DFT results

the learned potential PET-MAD, at its own relaxed structure and not DFT's run on CsCu2O4 (No. 69) finished: volume in a learned potential, at its own relaxed structure = 19.37 Å³ per atom, formation energy in a learned potential, at its own relaxed structures = -0.743 eV per atom, energy above rivals in a learned potential, at its own relaxed structures = 142 meV per atom
r2SCAN+U, fully quasi-harmonic run on Al3CrO6 (No. 146) finished: mean linear thermal expansion at 300 K in the full quasi-harmonic approximation by r2SCAN+U = 5.5 10⁻⁶/K
r²SCAN run on B3GaOs6 (No. 187) finished: energy of formation = -0.14 eV per atom
r²SCAN run on ordered Cs0.5Rb1.5O (No. 115) finished: theoretical band gap = 1.78 eV
HSE06 run on CsMgCl3 (P63/mmc) finished: theoretical least direct gap = 6.80 eV [experiment: band gap 8.5 eV]
r²SCAN run on InNi2Y6 (No. 71) finished: density = 5.49 g/cm³, energy above competing phases = 5 meV/atom, cohesive energy = 4.40 eV/atom, states at Fermi level = 0.82 per eV per atom
the RPA on formation and cohesion (on PBEsol's orbitals) run on CuTiZr (No. 107) finished: cohesive energy by the RPA = 4.65 eV per atom
HSE06 run on LaNaO6Ti2 (No. 121) finished: energy of formation = -3.16 eV per atom
spin-polarised G0W0 from r2SCAN (with PBE+U's spin-orbit coupling added) run on CrLi2O4V (No. 10), start: r²SCAN finished: band gap by G0W0 from r2SCAN with spin-orbit coupling = 1.32 eV, splitting of the conduction edge between the spins by G0W0 from r2SCAN with spin-orbit coupling = 0.82 eV, margin from the conduction edge up to the lowest empty d level by G0W0 from r2SCAN with spin-orbit coupling = 0.00 eV
r²SCAN run on Ba2O4Ti (No. 14), (010) surface finished: surface energy = 0.67 J/m²
r2SCAN+rVV10 run on ThNTe (P4/nmm) finished: density = 9.26 g/cm³, energy above competing phases = 165 meV/atom, cohesive energy = 6.18 eV/atom, states at Fermi level = 0.49 per eV per atom
r2SCAN+U run on Ni3O6Sc2 (No. 12) finished: volume = 10.6 Å³ per atom
r²SCAN run on B2Fe3Mo (No. 42) finished: energy of formation = -0.15 eV per atom
r2SCAN+U run on Cr2F7 (No. 74) finished: volume = 13.4 Å³ per atom
r²SCAN run on Fe2LiN3Sr3 (No. 66) finished: net moment = 0.00 μB per atom
r2SCAN+rVV10 run on I4Na2Pb (No. 139) finished: volume = 37.5 Å³ per atom
r2SCAN+rVV10 run on Cs2PbSnI6 (Fm-3m) finished: Debye mean of the sound speeds = 1.48 km/s, highest sound speed in any direction = 3.14 km/s, lowest sound speed in any direction = 1.03 km/s, acoustic impedance of a polycrystal = 12.0 MRayl, least lattice thermal conductivity at 300 K by Cahill's model = 0.22 W/(m K)
r²SCAN run on CdMn3S4 (No. 121) finished: largest atomic moment = 4.15 μB, magnetisation = 0.00 T, lead of parallel spins over the best other order = -133 meV per magnetic atom
HSE06 run on AgAuCl6Cs2 (No. 2) finished: theoretical least direct gap = 2.14 eV
r2SCAN+rVV10 run on Br4Cs2F2Pd (No. 139) finished: energy of formation = -1.53 eV per atom
HSEsol run on Cs2Zn3SnP4 (Cm) finished: volume = 24.6 Å³ per atom
r2SCAN+U+rVV10 run on ordered VBr2.5Cl0.5 (No. 43) finished: volume = 26.9 Å³ per atom
r2SCAN+rVV10 run on Na3NbO16Ti6 (No. 11) finished: bulk modulus = 59 GPa
DD-r2SCANH with spin-orbit coupling run on NaSnF3 (R3c) finished: theoretical band gap = 6.92 eV